DFT results

Formula  Symmetry  System  Theory  Remark  Result  experimental value
I4 S1 Sb4 Se3  Pm, #6  P_Se (site 2 of 3), 1/6 substitution  optB88-vdW  -  theoretical maximum bandgap in the neighbourhood of the Fermi energy 1.165 eV; theoretical E_gap (HOMO-LUMO) 0.000 eV  -
Cd1 Mg7 S6 Te2  P3m1, #156  -  WC  -  theoretical maximum bandgap in the neighbourhood of the Fermi energy 0.615 eV; theoretical E_gap (HOMO-LUMO) 0.615 eV  -
B20 RuGe  P213  -  LAK  -  theoretical maximum bandgap in the neighbourhood of the Fermi energy 0.279 eV; theoretical E_gap (HOMO-LUMO) 0.279 eV  band gap 0.15 eV (B20 cubic, ceramic, electrical resistivity)
SnSiO4  P2  -  PBEsol0  -  theoretical maximum bandgap in the neighbourhood of the Fermi energy 4.676 eV; theoretical E_gap (HOMO-LUMO) 4.676 eV  -
Sc5AlN6  C2/m  O substituting for N (next to 6 Sc), 1 in 12  r2SCAN  -  theoretical maximum bandgap in the neighbourhood of the Fermi energy 0.746 eV; theoretical E_gap (HOMO-LUMO) 0.000 eV  -
K1 La1 O6 Ti2  P4/mmm, #123  Sb_Ti, Sb doping level: 12.5%  PBEsol  -  theoretical maximum bandgap in the neighbourhood of the Fermi energy 2.057 eV; theoretical E_gap (HOMO-LUMO) 0.000 eV  -
Mg1 Se2 Zn1  P3m1, #156  Br_Se (next to 1 Mg and 3 Zn), -0.8% biaxial strain in the (0001) plane, 1/18 doping  HSE06  -  theoretical maximum bandgap in the neighbourhood of the Fermi energy 2.458 eV; theoretical E_gap (HOMO-LUMO) 0.000 eV; largest on-site spin moment 0.038 μB  -
As3 P1  R-3m, #166  Bi_P, 1/8 substitution  PBE0  doubtful  theoretical maximum bandgap in the neighbourhood of the Fermi energy 0.407 eV; theoretical E_gap (HOMO-LUMO) 0.407 eV  -